DFT results

Zr3Cr2Cu (Cmmm); DFT-PBEsol; cell volume per atom 17 A^3/atom
Zr8OsRu (P-1); DFT-PBEsol; cell volume per atom 20 A^3/atom
Ca6W2N6O (R-3), 9 GPa; PET-OMat-S (machine-learned potential); cell volume per atom 15 A^3/atom
Ca2Ni3Ga (R-3m); DFT (r2SCAN); cell volume per atom 16 A^3/atom
CsK2TlCl4 (P2/m), +1.5% (010) biaxial strain; DFT (r2SCAN); cell volume per atom 35 A^3/atom
CuZnO2 (P3m1), +2% uniaxial strain along [1-100]; PET-OMat-S (machine-learned potential); cell volume per atom 12 A^3/atom
Sn4C3O (R-3m); DFT-PBEsol; cell volume per atom 14 A^3/atom
Sc2Pt8As (P4/mmm); DFT (r2SCAN); cell volume per atom 16 A^3/atom
PdBr2 (Pa-3); DFT (r2SCAN); cell volume per atom 23 A^3/atom [lab value: PdBr2 (C2/c): volume 27.39 Å³/atom (diffraction)]
Ta5Sb (Cmmm); MS-B86bl; cell volume per atom 18 A^3/atom
Mg2HfGeO6 (R3), R3 order with 23% unlike pairs; MACE-MPA-0 (machine-learned potential); cell volume per atom 11 A^3/atom
V2RhCo (P4/mmm); PET-OMat-S (machine-learned potential); cell volume per atom 13 A^3/atom
InBr2I (P63/mmc); DFT (r2SCAN) (remark: doubtful: two programs disagree under PBEsol); cell volume per atom 47 A^3/atom
Ca2LaPt2PdGa3 (Amm2); MACE-MPA-0 (machine-learned potential); cell volume per atom 21 A^3/atom
Hg4Zn4SeSTe6 (P1), +1.2% (001) biaxial strain; PET-OMat-S (machine-learned potential); cell volume per atom 31 A^3/atom
Ru7Rh (P-6m2); WC; cell volume per atom 13 A^3/atom
CO2 (Cc); DFT-PBEsol; cell volume per atom 8 A^3/atom [lab value: CO2 (Pa-3): volume 14.82 Å³/atom (150 K, diffraction)]
Sr2FeMoO6 (P4/mmm), P4/mmm order with 33% unlike pairs; DFT-PBEsol (remark: doubtful); cell volume per atom 12 A^3/atom [lab value: Sr2FeMoO6 (I4/mmm): volume 12.28 Å³/atom (diffraction)]
Mn4Fe5Si3 (Imm2); DFT (r2SCAN); cell volume per atom 12 A^3/atom
K2Ga2IBr5 (P1); DFT (r2SCAN); cell volume per atom 35 A^3/atom
C6H28N6S6Si2 (P-1); DFT (LDA) (remark: doubtful: the cell isn't fully relaxed); cell volume per atom 9 A^3/atom
ScFeO3 (R-3c); DFT-PBEsol; cell volume per atom 9 A^3/atom
Ca2CdO3 (C2/m); hybrid DFT (HSE06); cell volume per atom 14 A^3/atom
Ni4BPb (P4/mmm); PET-OMat-S (machine-learned potential); cell volume per atom 13 A^3/atom
VCu2Ge (I4/mmm); DFT (r2SCAN); cell volume per atom 13 A^3/atom
Cd4HgO5 (C2/m); SevenNet-0 (machine-learned potential); cell volume per atom 14 A^3/atom
InSeCl7 (P1), at 1 GPa; r2SCAN+D3(BJ); cell volume per atom 26 A^3/atom
Ga2CrTeO8 (Cmmm); DFT-PBEsol; cell volume per atom 10 A^3/atom
Nb4N3 (Cmmm); DFT (r2SCAN); cell volume per atom 12 A^3/atom
Ba2Pt2Pd2P3 (I-4m2); DFT (r2SCAN); cell volume per atom 20 A^3/atom
ZnGeO3 (P21/m); r2SCAN+D3(BJ); cell volume per atom 12 A^3/atom
Sr2LuInTe4 (Imma), C2/m order with 46% unlike pairs; DFT (r2SCAN); cell volume per atom 35 A^3/atom